Simulation summary

- TiN (space group I4/mmm): PET-MAD-S 1.6 (machine-learned potential) mean atomic volume 9.5 Å³/atom; vs observed: TiN (Fm-3m): volume 9.49 Å³/atom (diffraction)
- In2NP (space group R3m): SevenNet-l3i5 (machine-learned potential) mean atomic volume 20.5 Å³/atom
- NbWSn2S8 (space group Cm), two-dimensional (2D) nanosheet, 1 monolayer: optB86b-vdW DOS within ~0.2 eV of E_F 0.377 states/eV per atom
- CdZnSeTe (space group P3m1), (11-20) facet, film 8.7 angstroms in thickness: HSE03 calculated lowest direct band-gap energy E_dir 2.124 eV
- Bi2Sb4Se6Te3 (space group C2/m), two-dimensional (2D) nanosheet, 2L: r2SCAN+D3(BJ) CBM depth below vacuum 4.66 eV
- SiC, two-dimensional (2D) nanosheet: HSE06 calculated energy band gap 3.33 eV
- SnSSe (space group P3m1), phosphorus replacing sulfur (site 2 of 2), 1 out of 8: PBE+D3(BJ) (remark: doubtful) net magnetic moment of the simulation cell (spin only) 0.096 μB, maximum site-projected spin moment 0.020 μB
- ScCd3 (space group P63/mmc): SevenNet-0 (machine-learned potential) mean atomic volume 21.7 Å³/atom; vs observed: volume 21.05 Å³/atom (diffraction)
- ZrTiFe2H2 (space group Amm2), (010) facet, film 9.0 angstroms in thickness: PBE net magnetic moment μ 0.20 μB per atom
- β-SbO2, (001) facet, film 6.5 angstroms in thickness: PBEsol average nearest-neighbour interatomic distance 1.955 Å, slab thickness between the outermost nuclei 6.467 Å, shortest nearest-neighbor distance 1.931 Å
- Na2Be2O3 (space group P21/c), (001) facet, film 7.4 angstroms in thickness: r2SCAN VBM depth below vacuum 4.85 eV
- AgCrP2Se6 (space group C2), two-dimensional (2D) nanosheet, 2L: r2SCAN net magnetic moment μ 0.30 μB per atom
- half-Heusler MnNiAs, (110) facet, film 4.0 angstroms in thickness: PBE DOS within ~0.2 eV of E_F 0.693 states/eV per atom, spin polarisation in the vicinity of the Fermi level 33.72 %, maximum site-projected spin moment 3.653 μB
- GeSiC2 (space group P-6m2), neutral germanium vacancy, 36 atoms per supercell, pure elements as reference: r2SCAN+rVV10 E_f 7.54 eV
- tetragonal LaC2, (110) facet, film 16.5 angstroms in thickness: optB88-vdW calculated energy band gap 0.00 eV; vs observed: bulk LaC2 (tI6 (CaC2 type), I4/mmm): band gap 0 eV (a metal, no gap)
- AlB2 (space group P6/mmm), (11-20) facet, film 9.0 angstroms in thickness: rev-vdW-DF2 DOS within ~0.2 eV of E_F 0.175 states/eV per atom
- CoPd (space group C2/m), (001) facet, film 13.1 angstroms in thickness: PBEsol work function 4.87 eV
- Mg2GeSiN4 (space group P21): rev-vdW-DF2 calculated energy band gap 3.52 eV
- orthorhombic SrHfO3 (space group Pnma), (001) facet, film 11.5 angstroms in thickness: PBE (remark: doubtful: it includes the strain energy of another functional's geometry) surface energy γ 1.24 J/m^2
- Ge2SSe (space group Pmc21), two-dimensional (2D) nanosheet, 4L: SCAN calculated lowest direct band-gap energy E_dir 1.119 eV; vs observed: bulk Ge2SSe (alloy, Pnma): smallest direct gap 1.38 eV (polarised absorption and photoreflectance)
- Sn5SeTe4 (space group R-3m), (11-20) surface, 8.8 Å film: PBEsol (remark: doubtful) calculated lowest direct band-gap energy E_dir 0.494 eV
- HfVTe4 (space group P2/m), sheet, 1 layer: r2SCAN net magnetic moment μ 0.27 μB per atom
- GeSi2N4 (space group R3m), oxygen replacing nitrogen (site 3 of 4), 1 out of 16: MACE-MPA-0 (machine-learned potential) substitution energy -1.60 eV
- fcc Co, (111) facet, film 16.1 angstroms in thickness: PBEsol total DOS at the Fermi energy 0.953 states/eV per atom, spin polarisation in the vicinity of the Fermi level -67.11 %, maximum site-projected spin moment 1.706 μB